Calculations on Sr2CaF6 in Immm with r²SCAN+D3(BJ)-ATM yield a volume of 15 Å³/atom.
With MACE-MPA-0 (machine-learned potential), we obtain for Ti4C2SSe in P-6m2 an elastic constant C44 of 124.2 GPa, a Poisson's ratio (Hill average) of 0.205, a longitudinal speed of sound in a polycrystal of 8.011 km/s, a transverse speed of sound in a polycrystal of 4.878 km/s and an elastic Debye temperature of 681.7 K.
Calculations on Cs2IrClBr5 in I4mm with DFT (PBEsol) yield a volume of 32 Å³/atom.
With hybrid DFT (HSE06), we obtain for AuGaO2 in R-3m a formation energy of -1.2 eV/atom.
With DFT (r2SCAN), we obtain for arsenopyrite-type FeSbS a lattice constant a of 6.018 Å, a lattice constant b of 5.908 Å, a lattice constant c of 5.996 Å, a density of 7.055 g/cm³, a mean distance to the nearest neighbour of 2.308 Å and a β of the conventional cell of 112.2 °. Experiment gives it a = 6.049, b = 5.934, c = 6.051 Å (single crystal, single-crystal X-ray diffraction, on the paper's own axes) and a density of 6.987 g/cm³ (gudmundite, X-ray).
With LDA (VWN), we obtain for ordered W3Ge0.5Si0.5 in Pm-3 a density of states within about 0.2 eV of the Fermi level of 0.451 states/eV per atom.
With DFT-LDA, we obtain for Zr2PdIn in P4/mmm a volume of 19 Å³/atom.
With HISS, we obtain for Li2CdSnS4 in I-42m a volume of 22 Å³/atom. As measured, Li2CdSnS4 (Pmn21) has a volume of 22.48 Å³/atom (296 K, diffraction).
Calculations on Hf2NbGa in P4/mmm with PET-OMAD-S (machine-learned potential) yield a volume of 19 Å³/atom.
With hybrid DFT (HSE06), we obtain for Mg3ZnSeTe3 in Cm (remark: without LO-TO splitting) a highest zone-center phonon frequency of 288 cm-1.
With DFT (r2SCAN), we obtain for MoFe3Si2 in P4/mmm a density of states within about 0.2 eV of the Fermi level of 0.443 states/eV per atom.
Calculations on aluminium in P6/mmm with hybrid DFT (HSE06) yield a volume of 17 Å³/atom. As measured, Al (Fm-3m) has a volume of 16.41 Å³/atom (diffraction).
With r²SCAN+D3(BJ), we obtain for ZrSn2S3Se3 in P3m1 (+1.5% strain along [11-20], no Poisson relaxation) a lowest optical phonon at the zone centre (negative if imaginary) of 19.99 cm⁻¹.
With MACE-MPA-0 (machine-learned potential), we obtain for RuPd5 in P-62m (under uniaxial strain of +1.5% in the [11-20] direction) an energy relative to the unstrained cell of 1.505 meV/atom and a uniaxial stress, positive in tension of 2.107 GPa.
With optB86b-vdW, we obtain for YPd2Al in P63/mmc (at 12 GPa) a density of states within about 0.2 eV of the Fermi level of 0.525 states/eV per atom.
Calculations on ZrSn2S5Se in P3m1 (+0.8% equibiaxial strain in (0001)) with sX-LDA yield a calculated band gap of 1.3 eV.